ScInS2 (P6_3/mmc) (under biaxial strain of -3% in the (0001) plane) was studied in DFT-HSE06, where its volume per atom equals 21.6 Å³/atom.
Mg3Mn3Se4Te2 (P3m1) was studied in PET-OMat-S (machine-learned potential) (remark: not the ground state), where its volume per atom equals 28.6 Å³/atom.
Within DFT-PBEsol, La2Pd2GeAs (P-6m2) (at p = 4 GPa) is found to have a volume per atom of 21.1 Å³/atom.
4H-SiC (P63mc starting geometry) was studied in GFN1-xTB (tight binding), where its volume per atom equals 11.3 Å³/atom. When SiC (24-layer polytype, R3m) is measured, the volume is 10.37 Å³/atom (diffraction).
Within rev-vdW-DF2, alpha-N (Pa-3) (remark: doubtful: two programs disagree under rev-vdW-DF2) is found to have a volume per atom of 21.8 Å³/atom.
Sc2InAlN4 (Cmmm) was studied in DFT-PBEsol, where its volume per atom equals 10.8 Å³/atom.
Zn2Hg2SeTe3 (P3m1) was studied in HISS, where its volume per atom equals 30.1 Å³/atom.
SnO (P2_13) was studied in DFT-HSE06, where its volume per atom equals 18.2 Å³/atom. In the lab, SnO (P4/nmm) shows a volume of 18.13 Å³/atom (296 K, diffraction).
Pb2CdS2Se (P-3m1) was studied in DFT-r2SCAN, where its volume per atom equals 25.3 Å³/atom.
YScLu4Ta2O14 (C2/m) was studied in SevenNet-l3i5 (machine-learned potential), where its volume per atom equals 12.7 Å³/atom.
Within MACE-MPA-0 (machine-learned potential), ZrPdAg (P4/nmm) is found to have a volume per atom of 18.4 Å³/atom.
ordered AlAs0.4P0.6 (R3m) was studied in SCAN+rVV10, where its volume per atom equals 21.3 Å³/atom.
Within DFT-PBEsol, CdGa4P4S (R3m) is found to have a volume per atom of 20.9 Å³/atom.
Within r2SCAN+rVV10, ScZn3InO6 (R3m) is found to have a volume per atom of 12.3 Å³/atom.
In5GaSb6 (P31m) was studied in PET-MAD-S 1.6 (machine-learned potential), where its volume per atom equals 33.9 Å³/atom.
LaMo2Ga2C (P4/mmm) was studied in vdW-DF3-opt2, where its volume per atom equals 17.1 Å³/atom.
SnC3Si6 (Cm) was studied in DFT-r2SCAN, where its volume per atom equals 15.2 Å³/atom.
Within optB88-vdW, Hf2Ti2BiSb (I4mm) is found to have a volume per atom of 21.3 Å³/atom.
Within DFT-PBEsol, ordered Hg0.5Zn0.5Te (P-4m2) (under biaxial strain of -1.5% in the (001) plane) is found to have a volume per atom of 30.7 Å³/atom.
Within DFT-PBEsol, Mn2As (P4/nmm) is found to have a volume per atom of 13.0 Å³/atom. Experimentally, it has a volume of 14.86 Å³/atom (diffraction).
Within DFT-r2SCAN, Mg2HgZnTe4 (I-42m) is found to have a volume per atom of 32.8 Å³/atom.
H5NCl2 (Imm2) (at 8 GPa) was studied in HSE06+D3, where its volume per atom equals 10.6 Å³/atom.
Within DFT-PBEsol, Cu3RhAl4 (Cmmm) is found to have a volume per atom of 12.9 Å³/atom.
Within Stillinger-Weber (force field), CdHgZnSe3 (Cm) is found to have a volume per atom of 26.1 Å³/atom.